Debye temperature: calculated and measured

Ba2Cu2NiO2Se2 (I4/mmm): calculated: SevenNet-l3i5 (machine-learned potential) 270.9 K | lab: 221 K (polycrystal, calorimetric, T³ term of a βT³ + δT⁵ fit to the heat capacity at 2–15 K)
Ti4Ir2O (Fd-3m): calculated: DFT-r2SCAN 419 K | lab: 372 K (eta-carbide type, ceramic, calorimetric, heat capacity)
hcp Er: calculated: DFT-r2SCAN 198 K | lab: 167 K (approximate value)
CoTi (Pm-3m): calculated: DFT-PBE 450.9 K; EAM (force field) 304.6 K; DFT-PBEsol 394.1 K; DFT-r2SCAN 507.6 K; PET-OMat-S (machine-learned potential) 428.8 K | lab: 400 K (from elastic constants, quoted from Siethoff)
CdSiP2 chalcopyrite: calculated: DFT-r2SCAN 393 K; PBE0 399 K; DFT-PBE 375 K; DFT (LDA) 388 K; DFT-HSE06 397 K | lab: 282 K (chalcopyrite)
C40 NbSi2 (P6422): calculated: DFT-r2SCAN 695 K; DFT-PBEsol 688.8 K; PET-OMat-S (machine-learned potential) 629.1 K; PET-OMAD-S (machine-learned potential) 615.4 K | lab: 579 K (calorimetric, low-temperature specific heat); 688 K (from elastic constants, resonant ultrasound); 608 K (calorimetric, low-temperature specific heat)
hexagonal close-packed Ru: calculated: DFT-PBEsol 578 K; DFT-HSE06 599 K; DFT-r2SCAN 568 K; DFT (LDA) 581.5 K; DFT-PBE 554 K | lab: 600 K (hexagonal, approximate); 580 K (A3); 555 K (compiled low-temperature limit)
wulfenite (PbMoO4): calculated: PET-OMAD-S (machine-learned potential) 257.7 K; PET-OMat-S (machine-learned potential) 250.5 K; DFT-r2SCAN 267 K; DFT-PBEsol 267.5 K | lab: 190 K (from elastic constants)
3R-NbS2: calculated: r2SCAN+rVV10 323 K | lab: 361 K (3-layer polytype, powder, calorimetric, relaxation calorimetry)
FeSb2 (Pnnm): calculated: DFT-r2SCAN 393.4 K; DFT-PBEsol 381.8 K | lab: 380 K (from temperature dependence of isomer shift, Debye approximation, Mössbauer isomer shift); 327 K; 348 K (single crystal, calorimetric, specific heat)
MnRhBi3 (Cmmm): calculated: r2SCAN+rVV10 126 K | lab: 107 K (orthorhombic layered, calorimetric, low-temperature heat capacity)
chalcopyrite CuInTe2: calculated: DFT-PBE 192 K; r2SCAN+D3 203 K; DFT-PBEsol 199 K; r2SCAN+rVV10, from the elastic constants 201 K; PBE0 205 K | lab: 191.4 K (T to 0 K limit); 195 K (chalcopyrite)
SrCu2GeSe4 (Ama2): calculated: DFT-r2SCAN 252 K | lab: 240 K (polycrystal, calorimetric, Cp/T against T^2)
Pb (Fm-3m): calculated: DFT-PBE 106 K; DFT-HSE06 115 K; DFT-r2SCAN 105 K; DFT-PBEsol 112.3 K; BEEF-vdW 106 K | lab: 88 K (fcc); 105 K (low-temperature value)
pyrite-type CuTe2: calculated: DFT-r2SCAN 202 K | lab: 210 K (calorimetric, low-temperature specific heat)
magnetite (Fe3O4) (Fd-3m): calculated: vdW-DF2 482 K; DFT (LDA) 482 K; DFT-PBEsol 497 K; DFT-PBE 494 K; BEEF-vdW 485 K | lab: 334 K (300 to 800 K, effective value for Fe on tetrahedral A site only, from recoil-free fraction, Mössbauer line areas); 633 K (magnetite, from elastic constants); 548 K (298 K, IR absorption)